We ran HSE06 on cadmium metagermanate ilmenite and found that its computed band gap is 3.4 eV.

When CaPoO3 [No. 62] is calculated with HSE06, the computed band gap is 1.8 eV.

We ran HSE06 on Na2Sn2O3 [Pmc21] and found that its computed band gap is 1.2 eV.

We ran r²SCAN on AlNi6Nb [No. 225] and found that its computed band gap is 0.0 eV.

We ran GGA-PBE on La2Th4Tc9Os3 [R-3m] and found that its computed band gap is 0.0 eV.

We ran HSE06+D3 on wurtsalt ZrZnN2 and found that its computed band gap is 3.3 eV.

We ran r²SCAN on monoclinic Cu2SiS3 and found that its computed band gap is 1.6 eV. When Cu2SiS3 (Cc) is measured, the band gap is 2.56 eV (powder).

We ran r²SCAN on Ac2NiCu [Fm-3m] and found that its computed band gap is 0.0 eV.

When K2HgSe2O6 [No. 166] is calculated with HSE06, the computed band gap is 3.7 eV.

When MnV [No. 221] is calculated with r²SCAN+rVV10, the computed band gap is 0.0 eV.

We ran r²SCAN+rVV10 on AlBe2CuTe4 [No. 111] and found that its computed band gap is 1.5 eV.

We ran r²SCAN on AcGdLa2O6 [No. 6] and found that its computed band gap is 4.2 eV.

When RbZnF3 [P63/mmc] is calculated with r²SCAN, the computed band gap is 5.5 eV.

When ThN2H2 [Pnma] is calculated with HSE06, the computed band gap is 3.8 eV.

When SrCs3H5 [No. 123] is calculated with r²SCAN, the computed band gap is 2.9 eV.

When NbLuN2 [No. 194] is calculated with GGA-PBE, the computed band gap is 0.1 eV.